Simulation summary

## TiSn intermetallic (#139)
DFT (PBEsol) results
atomic volume: 21.0 Å³/atom

## SrCa2LaNi (P4/mmm)
vdW-DF-cx results
atomic volume: 34.9 Å³/atom

## TaMo5 (P4/mmm)
r2SCAN meta-GGA results
atomic volume: 16.0 Å³/atom

## ScCu₄In intermetallic (#216), +1.6% [001] uniaxial strain
r2SCAN+rVV10 results
atomic volume: 14.3 Å³/atom

## B1 PbSe, +1.2% (110) biaxial strain
HSE12 results
atomic volume: 29.8 Å³/atom
lab value: unstrained PbSe (Fm-3m): volume = 28.45 Å³/atom (120 K, diffraction)

## RuO₄ (ruthenium oxide) (#15), P = 6 GPa
rVV10 results
atomic volume: 12.4 Å³/atom

## Tl₂PdCl₃Br (#38)
vdW-DF-cx results
atomic volume: 30.3 Å³/atom

## HfPdNiGa intermetallic (#216)
DFT (PBEsol) results
atomic volume: 14.8 Å³/atom

## In₄NAs₂Bi (#156)
BEEF-vdW results
atomic volume: 28.9 Å³/atom

## GeSi₆C (#160), +0.8% [11̄00] uniaxial strain
BEEF-vdW results
atomic volume: 18.5 Å³/atom

## Nb₁₀SnPb intermetallic (#12)
HSEsol results
atomic volume: 18.1 Å³/atom

## Nb3MoS8 (R3m), -1.5% biaxial strain in the (0001) plane
HSE06+D3(BJ) results
atomic volume: 17.1 Å³/atom

## TiVGe (I4/mmm), -0.5% uniaxial strain along [100]
r2SCAN meta-GGA results
atomic volume: 15.0 Å³/atom

## NiCuAl₂ intermetallic (#156)
HSE12+SOC results
atomic volume: 13.4 Å³/atom

## BeAg₂TiS₄ (beryllium silver titanium sulfide) (#121), -3% [100] uniaxial strain
DFT (PBEsol) results
atomic volume: 19.4 Å³/atom

## Zr₂TiZn intermetallic (#123)
WC results
atomic volume: 18.7 Å³/atom

## Z-phase TaCrN (#129), -0.5% (100) biaxial strain
r2SCAN-L results
atomic volume: 11.0 Å³/atom

## Hf₃C₂ (hafnium carbide) (#164)
TM results
atomic volume: 14.6 Å³/atom

## 2H-TaS₂, +1.5% [112̄0] uniaxial strain
rVV10 results
atomic volume: 20.0 Å³/atom
lab value: unstrained TaS2 (P63/mmc): volume = 19.18 Å³/atom (diffraction)

## ordered In₀.₂₅Ga₀.₂₅Al₀.₅P (#25)
MS1 results
atomic volume: 21.8 Å³/atom

## Al₃Pb intermetallic (#221)
EAM (force field) results
atomic volume: 21.5 Å³/atom

## Mg₂Pd₃Sn intermetallic (#164)
HSE06 hybrid DFT results
atomic volume: 16.5 Å³/atom

## MgZrRhIn intermetallic (#216)
r2SCAN meta-GGA results
atomic volume: 18.6 Å³/atom

## NbSi₂ (niobium silicide) (#63)
r2SCAN meta-GGA results
atomic volume: 15.0 Å³/atom
lab value: NbSi2 (P6222): volume = 14.60 Å³/atom (diffraction)